Computed values

According to HSE06@PBE, Cd3Zn5O8 (#6) has a computed VBM–CBM gap of 1.67 eV. According to GGA-PBEsol, Sc3Ga2AlN6 (Cm) has a theoretical density of 5.228 g/cm³, a mean nearest-neighbour (NN) spacing of 2.111 Å, a unit cell dimension a of 10.12 Å, a unit-cell parameter b of 3.059 Å, a unit cell dimension c of 8.788 Å and an interaxial angle β in the conventional cell of 115.9 °. According to GGA-PBEsol, TaW3C2 (P63/mmc) (-2.25% biaxial strain in the (10-10) plane) has a unit cell dimension a of 3.045 Å, a unit cell dimension c of 19.13 Å, a theoretical density of 16.77 g/cm³, a mean nearest-neighbour (NN) spacing of 2.216 Å, a smallest first-neighbour distance of carbon of 2.075 Å and a maximum first-shell bond length around carbon of 2.185 Å. According to r²SCAN, cubic CsGeI3 has an electron effective mass m* of 0.10 m0. At the SevenNet-l3i5 (machine-learned potential) level, NaLiTaNbO6 (#146) shows a G_Hill of 47.11 GPa, an E_VRH of 120.1 GPa, a c11 of 164.4 GPa, a c12 of 45.91 GPa, a c13 of 49.70 GPa and a c33 of 179.4 GPa. According to r²SCAN, MnFePtNi (#47) (remark: not the ground state) has a net magnetization of 1.88 μB/atom. At the r²SCAN level, WO2 (#205) shows a bulk modulus K of 324 GPa. At the PET-OMat-S (machine-learned potential) level, spinel Mg2SiO4 (biaxially strained by -3% in the (001) plane, cell otherwise fixed) shows an energy relative to the unstrained structure of 24.29 meV per atom and a mean in-plane stress σ_∥ (positive = tensile) of -14.54 GPa. According to SevenNet-l3i5+D3(BJ) (machine-learned potential), Al2AsPO8 (P222) has a volume per atom of 14.7 Å^3/atom. At the GGA-PBEsol level, hexagonal K3Sb ((0001) in-plane biaxial strain of +2%) shows a lowest ω_opt(Γ) (< 0 if imaginary) of 35.27 1/cm. At the MACE-MPA-0 (machine-learned potential) level, tetragonal SrZrO3 (uniaxial strain ε = -0.8% along [001]) shows a volume per atom of 14.4 Å^3/atom. When unstrained SrZrO3 (Pnma) is measured, the volume is 13.79 Å³/atom (diffraction). At the GGA-PBEsol level, TaNbIr2 (P4/mmm) (-1.6% biaxial strain in the (001) plane) shows a computed VBM–CBM gap of 0.00 eV. At the WC level, fergusonite LuTaO4 (#15) shows a computed E_g (direct) of 3.999 eV. At the rev-vdW-DF2 level, GeSi3C3Sn (#156) (at 3 GPa) shows a volume per atom of 13.8 Å^3/atom. According to PET-OMAD-S (machine-learned potential), AgCu4As3S4 (#6) has a G_Hill of 18.76 GPa and an E_VRH of 51.57 GPa. According to GW (G0W0@PBE), galena (PbS) has a computed VBM–CBM gap of 0.60 eV. Measurements on it find a band gap of 0.42 eV (NaCl type). At the PET-OMat-S (machine-learned potential) level, cubic CsPbBr3 (Pm-3m) (+3% biaxial strain in the (111) plane) (remark: without LO-TO splitting) shows a top zone-centre optical mode of 68 1/cm. According to PET-MAD-S 1.6 (machine-learned potential), GaB2P3 (#156) has an enthalpy of formation of -0.28 eV per atom. According to MACE-MPA-0 (machine-learned potential), TaNb3CN3 (#160) has an enthalpy of formation of -0.87 eV per atom. According to GGA-PBEsol, BaSi2 (#191) (uniaxial strain ε = -1% along [1-100]) has a DOS near E_F (about ±0.2 eV) of 0.558 states/eV per atom, an energy relative to the unstrained structure of 0.110 meV per atom and a uniaxial normal stress (compression negative) of -0.282 GPa. At the DFT-LDA level, 1T-TiSe2 ((0001) in-plane biaxial strain of -2.4%) shows a lowest ω_opt(Γ) (< 0 if imaginary) of 144.6 1/cm. According to PBE+U, Gd3Co11Si4 (P6/mmm) has a max. atomic spin moment m_s of 7.030 Bohr magnetons. At the LAK level, CuAlO2 (#156) shows a Fermi velocity averaged over the Fermi surface of 1.142 10⁵ m/s. At the optB88-vdW level, TiHf2S4Se2 (#164) (remark: doubtful: it includes the strain energy of another functional's geometry) shows an enthalpy of formation of -1.53 eV per atom. According to PET-OMat-S (machine-learned potential), GaAl2 (#164) ((0001) in-plane biaxial strain of -2.4%) (remark: without LO-TO splitting) has a top zone-centre optical mode of 251 1/cm. According to PET-OMat-S (machine-learned potential), SrEuTi2O6 (Fm-3m) (at 3 GPa) has a volume per atom of 12.0 Å^3/atom. According to PET-OMAD-S (machine-learned potential), Ge2N2O (#36) ((001) in-plane biaxial strain of +3%) has an energy relative to the unstrained structure of 15.05 meV per atom and a mean in-plane stress σ_∥ (positive = tensile) of 6.074 GPa. At the WC level, marcasite-type FeSe2 (#58) shows a computed E_g (direct) of 0.902 eV. According to GLLB-SC, NaCl-type LiBr has a computed VBM–CBM gap of 8.32 eV. Experimentally, LiBr (Fm-3m) has a band gap of 7.9 eV. According to rigid-ion Morse (force field), Ba2SrTi3O9 (#65) has a lowest ω_opt(Γ) (< 0 if imaginary) of 91.30 1/cm. At the GGA-PBEsol level, NaIrSi3 (#107) shows a lowest ω_opt(Γ) (< 0 if imaginary) of 145.7 1/cm. At the r2SCAN+rVV10 level, SnV2CGe2 (#156) shows a volume per atom of 16.9 Å^3/atom.